Simulation summary

DFT-HSE06 predicts that Ag<sub>2</sub>Au<sub>3</sub> [C2/m] (biaxial ε<sub>∥</sub> = +2.4%, (001) plane) has a V/N of 18 Å^3/atom.
As measured, TaGe2 (P6222) at ambient pressure has a volume of 15.79 Å³/atom (diffraction). SevenNet-0 (machine-learned potential) gives TaGe2 [P6222] (at 10 GPa) a V/N of 16 Å^3/atom.
DFT-HSE06 gives AlCoSi [P2<sub>1</sub>/m] a V/N of 13 Å^3/atom.
When BeSiN2 (Pna21) is measured, the volume is 8.36 Å³/atom (diffraction). DFT-PBEsol predicts that chalcopyrite beryllium silicon nitride has a V/N of 8 Å^3/atom.
PET-MAD-S 1.6 (machine-learned potential) gives RuNbZrC [P-6m2] a V/N of 15 Å^3/atom.
PET-OMat-S+D3(BJ) (machine-learned potential) predicts that In<sub>2</sub>ScLuN<sub>4</sub> [R-3m] has a V/N of 12 Å^3/atom.
DFT-HSE06 gives InTi<sub>2</sub>HfC [P4/mmm] a V/N of 16 Å^3/atom.
AM05 predicts that GaCoFeTi [F-43m] has a V/N of 12 Å^3/atom.
HSE12 predicts that Os<sub>2</sub>SrO<sub>6</sub> [P-31m] has a V/N of 14 Å^3/atom.
DFT-HSE06 predicts that ZnCd<sub>3</sub>Te<sub>4</sub> [Amm2] (-3% strain applied along the [100] axis) has a V/N of 33 Å^3/atom.
EAM (force field) gives NiCoPdPt [Imma] a V/N of 13 Å^3/atom.
DFT-PBEsol predicts that Nb4CuAl [I422] has a V/N of 16 Å^3/atom.